Computed values

When rock salt CTi (pressurized to 5 GPa) is calculated with MACE-MPA-0 (machine-learned potential) (remark: without LO-TO splitting), the highest optical phonon frequency at Γ is 480 cm-1.
When tetragonal Li₂NbSe₂ (space group P4̄m2) (at the lattice parameters of Li₂CrSe₂) is calculated with DFT (PBEsol) (remark: without LO-TO splitting), the highest optical phonon frequency at Γ is 406 cm-1.
We ran DFT (PBEsol) on a two-dimensional structure of ReSSe (remark: without LO-TO splitting) and found that its highest optical phonon frequency at Γ is 377 cm-1.
When rhombohedral Al₄AsP₂Sb (space group R3m) (at the lattice parameters of Ga₄P₂AsSb) is calculated with PET-OMat-S (machine-learned potential) (remark: without LO-TO splitting), the highest optical phonon frequency at Γ is 420 cm-1.
We ran DFT (PBEsol) on Föppl-structure LiO (biaxial ε∥ = +1.5%, (0001) plane) (remark: without LO-TO splitting) and found that its highest optical phonon frequency at Γ is 827 cm-1. When unstrained LiO (P63/mmc) is measured, the highest zone-centre phonon is 790 cm⁻¹ (powder, Raman).
When trigonal Al₂InNP₂ (space group P3m1) is calculated with PET-MAD-S 1.6 (machine-learned potential) (remark: without LO-TO splitting), the highest optical phonon frequency at Γ is 553 cm-1.
When PbSiP2 (space group P3m1) is calculated with PBE+D3(BJ) (remark: without LO-TO splitting), the highest optical phonon frequency at Γ is 526 cm-1.
When orthorhombic GaInPSb (space group Pmm2) is calculated with DFT (PBEsol) (remark: without LO-TO splitting), the highest optical phonon frequency at Γ is 299 cm-1.
When orthorhombic Mg₃Tl₂Zr₃ (space group Amm2) is calculated with MACE-MPA-0 (machine-learned potential) (remark: without LO-TO splitting), the highest optical phonon frequency at Γ is 228 cm-1.
When rhombohedral Cr₂Te₃ (space group R3̄) is calculated with MACE-MPA-0 (machine-learned potential) (remark: without LO-TO splitting), the highest optical phonon frequency at Γ is 216 cm-1.
When rhombohedral Fe₂LaO₆Ru (space group R3) is calculated with PET-OMat-S (machine-learned potential) (remark: without LO-TO splitting), the highest optical phonon frequency at Γ is 561 cm-1.
We ran PET-OMat-S (machine-learned potential) on hcp Al (+1% biaxial strain in (0001), no Poisson relaxation) (remark: without LO-TO splitting) and found that its highest optical phonon frequency at Γ is 274 cm-1.
We ran r2SCAN meta-GGA on trigonal ordered Sn₀.₂₅Si₀.₂₅Ge₀.₅ (space group P3m1) (-1.2% uniaxial strain parallel to [112̄0]) (remark: without LO-TO splitting) and found that its highest optical phonon frequency at Γ is 386 cm-1.
We ran SevenNet-0 (machine-learned potential) on Tl2IBr (space group P4/mmm) (remark: without LO-TO splitting) and found that its highest optical phonon frequency at Γ is 48 cm-1.
We ran DFT (PBEsol) on orthorhombic ordered Cd₀.₈Hg₀.₂S (space group Imm2) (biaxial ε∥ = +1%, (001) plane) (remark: without LO-TO splitting) and found that its highest optical phonon frequency at Γ is 289 cm-1.
When stishovite (O₂Si) (space group P4₂/mnm) (under uniaxial strain of +2.4% in the [110] direction, other dimensions fixed) is calculated with DFT (PBEsol) (remark: without LO-TO splitting), the highest optical phonon frequency at Γ is 901 cm-1. In experiments on unstrained O2Si (P42/mnm), the highest zone-centre phonon is 966.2 cm⁻¹ (Raman).
When SrAlGeH (space group P3m1) is calculated with PET-MAD-S 1.6 (machine-learned potential) (remark: without LO-TO splitting), the highest optical phonon frequency at Γ is 1277 cm-1. Experimentally, it has a highest zone-centre phonon of 1250 cm⁻¹ (powder, infrared and inelastic neutron scattering).
When YScAl2N4 (space group P2/m) (-1.5% biaxial strain in the (001) plane) is calculated with SevenNet-0 (machine-learned potential) (remark: without LO-TO splitting), the highest optical phonon frequency at Γ is 740 cm-1.
When zinc-blende GaSb (space group F-43m) is calculated with DFT (PBEsol) (remark: without LO-TO splitting), the highest optical phonon frequency at Γ is 225 cm-1. In experiments on GaSb (F-43m), the highest zone-centre phonon is 226 cm⁻¹ (by Raman scattering, on a bulk sample).
We ran DFT (PBE) on Ga2PAs (space group P3m1) (remark: without LO-TO splitting) and found that its highest optical phonon frequency at Γ is 353 cm-1.
When a two-dimensional structure of ClINi is calculated with DFT (PBEsol) (remark: without LO-TO splitting), the highest optical phonon frequency at Γ is 235 cm-1.
We ran PBE+D3(BJ) on rhombohedral ClHfN (space group R3̄m) (biaxial ε∥ = +0.8%, (0001) plane) (remark: without LO-TO splitting) and found that its highest optical phonon frequency at Γ is 607 cm-1. Measurements on unstrained ClHfN (R-3m) find a highest zone-centre phonon of 633 cm⁻¹ (Raman spectroscopy).
We ran DFT (PBE) on cubic CuRuTaTi (space group F4̄3m) (pressurized to 4 GPa) (remark: without LO-TO splitting) and found that its highest optical phonon frequency at Γ is 225 cm-1.
When orthorhombic AlCuTl (space group Fmmm) is calculated with DFT-LDA (remark: without LO-TO splitting), the highest optical phonon frequency at Γ is 370 cm-1.
We ran EAM (force field) on trigonal AgCo₅Ni₄ (space group P3m1) (remark: without LO-TO splitting) and found that its highest optical phonon frequency at Γ is 311 cm-1.
We ran DFT (PBEsol) on cubic SrTl (space group Pm3̄m) (at the lattice parameters of SrHg) (remark: without LO-TO splitting) and found that its highest optical phonon frequency at Γ is 105 cm-1.
When Ti2N2O (space group Cmc21) is calculated with DFT (PBEsol) (remark: without LO-TO splitting), the highest optical phonon frequency at Γ is 870 cm-1.
When WMoO6 (space group P4/mmm) is calculated with PET-OMat-S (machine-learned potential) (remark: without LO-TO splitting), the highest optical phonon frequency at Γ is 910 cm-1.
When orthorhombic NaO₆ScZr₂ (space group Pmm2) is calculated with SevenNet-l3i5 (machine-learned potential) (remark: without LO-TO splitting), the highest optical phonon frequency at Γ is 760 cm-1.
When Sc4InN5 (space group C2/m) is calculated with PET-OMat-S+D3(BJ) (machine-learned potential) (remark: without LO-TO splitting), the highest optical phonon frequency at Γ is 598 cm-1.
We ran MACE-MPA-0 (machine-learned potential) on HfZrSnSiS8 (space group Pmmm) (remark: without LO-TO splitting) and found that its highest optical phonon frequency at Γ is 394 cm-1.
We ran PET-OMat-S (machine-learned potential) on tetragonal InN₄Sc₂Y (space group I4̄m2) (remark: without LO-TO splitting) and found that its highest optical phonon frequency at Γ is 496 cm-1.